Calculated properties

Within r²SCAN+D4, rock-salt CaTe (Fm$\bar{3}$m) (external pressure of 0.5 GPa) is found to have a calculated direct gap E$_g$,dir of 3.027 eV.
Within revPBE, Nb (Fm$\bar{3}$m) is found to have a N(E) within ~0.2 eV of E$_F$ of 1.527 states/eV per atom and a mean Fermi speed of 4.915 10⁵ m/s.
baddeleyite-type HfO$_2$ (under biaxial strain of -1.5% in the (001) plane) was studied in r2SCAN, where its electron band mass equals 1.36 mₑ.
Nb$_2$Pb$_3$O$_8$ (C2) was studied in PBEsol, where its mean atomic volume equals 16 A^3/atom.
Within GW (G₀W₀@PBE), AlBiScLaO$_6$ (R3) is found to have a calculated bandgap of 3.6 eV.
Within PBEsol, MoGeSi (I4mm) (-1.2% biaxial strain in the (110) plane) is found to have an a of 3.233 Å, a length of lattice vector c of 7.912 Å, a density of 7.897 g/cm³, a mean distance to the closest neighbouring atom of 2.592 Å, a shortest center-to-vertex distance in the Si coordination polyhedron of 2.591 Å and a maximum first-shell bond length around silicon of 2.695 Å.
Mo4STe7 (P3m1) was studied in rev-vdW-DF2, where its mean atomic volume equals 24 A^3/atom.
NbAlLu$_4$O$_{10}$ (Cc) (under biaxial strain of -1.2% in the (100) plane) was studied in PBE, where its calculated bandgap equals 3.5 eV.
Cd$_2$BeSe$_2$Te (P3m1) was studied in PBE (remark: doubtful), where its average electronic part of the relative permittivity equals 7.612 and its orientationally averaged refractive index in the long-wavelength limit equals 2.759.
A sheet of GeS (+0.5% biaxial strain in its plane) was studied in GLLB-SC, where its calculated direct gap E$_g$,dir equals 2.479 eV.
Within PBEsol0, orthorhombic PVO$_4$ (Cmcm) (-3.6% uniaxial deformation along [100], cell otherwise fixed) (remark: not the ground state) is found to have a largest local spin magnetic moment μ$_{spin}$ of 1.528 Bohr magnetons. Experiment gives PVO4 (Cmcm) an ordered moment of 0.8 μB (for V, at 2 K, by neutron diffraction, on a powder).
Within WC, BeCd$_3$S$_3$Se (R3m) is found to have a calculated direct gap E$_g$,dir of 1.374 eV.
Within PBEsol, VZrSi$_4$ (P2/c) is found to have an average nearest-neighbor distance at the 10-coordinate V site of 2.668 Å.
Mn$_2$CdO$_4$ (Fddd) was studied in PBE, where its largest local spin magnetic moment μ$_{spin}$ equals 3.549 Bohr magnetons.
Within MACE-MPA-0 (machine-learned potential), InPt$_4$Pr (F$\bar{4}$3m) (under biaxial strain of +0.5% in the (001) plane) is found to have a strain energy per atom of 0.492 meV/atom and a mean in-plane stress σ$_∥$ (positive = tensile) of 0.816 GPa.
ordered Si$_{0.5}$Sn$_{0.5}$ (Cm) was studied in PBE+SOC, where its N(E) within ~0.2 eV of E$_F$ equals 0.063 states/eV per atom.
GaIn$_2$Te$_2$Se (Immm) (uniaxial strain ∥ [010]: +1.5%) was studied in PET-MAD-S 1.6 (machine-learned potential), where its strain energy per atom equals 1.251 meV/atom and its uniaxial stress (tension positive) equals 0.993 GPa.
YScNi2Ga10 (Pmmm) was studied in PBEsol (remark: doubtful: it includes the strain energy of another functional's geometry), where its formation energy equals -0.5 eV atom⁻¹.
Within LDA, Ge$_3$Ta$_5$C$_5$Sn$_3$ (P3m1) is found to have a calculated bandgap of 0.0 eV.
A two-dimensional (2D) nanosheet of ordered MoSe$_{0.5}$S$_{1.5}$ (+0.8% uniaxial strain along the shortest lattice vector) was studied in PW91, where its electron affinity equals 4.1 eV.
Al3GaP4 (P-43m) (-0.75% uniaxial strain along [001]) was studied in PBEsol, where its strain energy per atom equals 0.307 meV/atom and its uniaxial stress (tension positive) equals -0.634 GPa.
ordered Mg$_{0.25}$Zn$_{0.75}$O (Cm) was studied in PBEsol, where its shortest center-to-vertex distance in the Zn coordination polyhedron equals 1.966 Å and its maximum first-shell bond length around zinc equals 1.994 Å.
Within PBE, Al$_4$B$_3$P$_7$ (Cm) ((001) in-plane biaxial strain of +1%, no out-of-plane cell relaxation) (remark: doubtful) is found to have an electron band mass of 0.34 mₑ.
Within HSE06@PBE, ordered GaSe$_{0.75}$S$_{0.25}$ (P3m1) is found to have a calculated bandgap of 1.7 eV.
spinel Ni$_3$O$_4$ (under biaxial strain of +3% in the (001) plane) was studied in PBE+U, where its calculated bandgap equals 0.0 eV.
Within WC, AlZn (R$\bar{3}$m) ((0001) in-plane biaxial strain of +3%, no out-of-plane cell relaxation) is found to have a N(E) within ~0.2 eV of E$_F$ of 0.335 states/eV per atom and a mean Fermi speed of 13.96 10⁵ m/s.
Within r2SCAN, Mn$_2$LiNaO$_3$ (P2$_1$2$_1$2$_1$) is found to have a largest local spin magnetic moment μ$_{spin}$ of 4.350 Bohr magnetons.
Within PBEsol, Li3Nb2Ir3B (R3m) is found to have a calculated bandgap of 0.0 eV.
Within PBEsol, NbYO$_4$ (P$\bar{4}$m2) is found to have a wavenumber of the lowest-lying optical phonon at the Brillouin zone centre (negative if imaginary) of -193.5 1/cm.
ScTi$_2$La$_3$O$_9$ (P4/mmm) was studied in MACE-MPA-0 (machine-learned potential), where its mean atomic volume equals 13 A^3/atom.
TiNbMo2 (Imm2) was studied in r2SCAN, where its N(E) within ~0.2 eV of E$_F$ equals 0.821 states/eV per atom and its mean Fermi speed equals 4.307 10⁵ m/s.
Within RPBE, ordered ZnSe$_{0.5}$Te$_{0.5}$ (P3m1) is found to have a Debye temperature derived from elastic moduli of 231.0 K.